Calculated properties

[PBEsol] KTlCdSnSe4 in I222, orthorhombic: lowest optical-branch frequency at the BZ center (negative for an imaginary mode) = 27.72 cm⁻¹, average electronic part of the relative permittivity = 8.360, long-wavelength refractive index n_∞ averaged over polarisation directions = 2.891
[HSE06] Rb2PuO2Cl4 in C2/m, +2.4% biaxial strain in the (001) plane: maximum local spin moment = 2.249 μB
[r2SCAN+rVV10] cadmium sulfide in R3m, rhombohedral, +3% uniaxial strain along [1-100]: calculated energy band gap = 1.5 eV; vs experiment: unstrained CdS (phase not stated): band gap 2.43 eV (298 K, direct, bulk value)
[GAM] Ti5Te4 in I4/m, tetragonal, -2% uniaxial strain along [110] (remark: doubtful: the average over energy may be far from the value at the Fermi level itself, and can even change the other way): electronic density of states near the Fermi level (within about 0.2 eV) = 0.793 states/eV per atom
[r2SCAN+D3(BJ)] argon in Fm-3m, cubic, at 4 GPa: calculated direct gap E_g,dir = 10.18 eV; vs experiment: Ar (fcc, Fm-3m) at ambient pressure: band gap 14.2 eV
[HSE06] TiNi4Zn2Ge in Immm, orthorhombic (remark: doubtful: it includes the strain energy of another functional's geometry): ΔE_f = -0.3 eV/atom
[PBE0-1/3] SrMnIn3 in Pm-3m, cubic: maximum local spin moment = 4.000 μB
[GAM] palladium diselenide in Pa-3, cubic, at 5 GPa: atomic volume = 21 A^3/atom; vs experiment: PdSe2 (Pbca) at ambient pressure: volume 21.20 Å³/atom (diffraction)
[PBEsol+SOC] YPdAl5 in P4/mmm, tetragonal: electronic density of states near the Fermi level (within about 0.2 eV) = 0.312 states/eV per atom
[r²SCAN] Ti5Co4Al in P4/mmm, tetragonal, -1% biaxial strain in the (110) plane: maximum local spin moment = 1.251 μB
[MS1] Co2Au2GaSb in P-6m2, hexagonal (remark: doubtful: it includes the strain energy of another functional's geometry): ΔE_f = 0.1 eV/atom
[PBEsol] Al3B2P5 in I-4m2, tetragonal, on the lattice of Al3B2As5: hole effective mass m_h* harmonically averaged over directions = 0.344 m_e
[HSE06] Cu2SiTe3 in Cc, monoclinic: average of the 4 shortest interatomic distances from the Te site = 2.576 angstrom
[MACE-MPA-0 (machine-learned potential)] ordered In0.5Al0.5As0.5Sb0.5 in Pmmn, orthorhombic: atomic volume = 23 A^3/atom
[r2SCAN+D4] C4H11NO2 in P2_1/c, monoclinic, at 3 GPa: hole effective mass m_h* harmonically averaged over directions = 1.290 m_e
[PET-OMat-S (machine-learned potential)] TaAg5 in C2/m: G_Hill = 29.55 GPa, modulus of elasticity (Hill average) = 81.25 GPa, Hill-averaged Poisson ratio = 0.375, longitudinal wave speed c_L in a polycrystal = 3.618 km/s, v_t (polycrystal) = 1.619 km/s, Debye temperature from elastic constants = 208.7 K
[r²SCAN] delafossite copper indium oxide in R-3m, rhombohedral, +4.5% shear strain between [1-100] and [11-20]: calculated direct gap E_g,dir = 1.161 eV
[HSE06] Sb3S4 in R-3m: calculated energy band gap = 0.0 eV
[MACE-MPA-0 (machine-learned potential)] InAl3Sb2As2 in R3m, -0.75% biaxial strain in the (0001) plane: elastic strain energy = 0.975 meV/atom, avg. in-plane stress (+ = tension) = -0.756 GPa
[rev-vdW-DF2] SnWS3Se in C2/m, monoclinic: atomic volume = 22 A^3/atom
[PBEsol] ZrMo2SiC4 in P3m1, +1% biaxial strain in the (11-20) plane, other dimensions held: electronic density of states near the Fermi level (within about 0.2 eV) = 0.349 states/eV per atom, elastic strain energy = 3.178 meV/atom, avg. in-plane stress (+ = tension) = 4.123 GPa
[PBEsol] HfSn5N8 in R-3m: ΔE_f = -0.2 eV/atom
[r2SCAN+rVV10] ordered W0.5Mo0.5S0.25Se1.75 in P3m1, trigonal, +1% biaxial strain in the (0001) plane: m_e* = 0.64 m_e
[PBEsol] Cd4SSeTe2 in Cmmm: atomic volume = 24 A^3/atom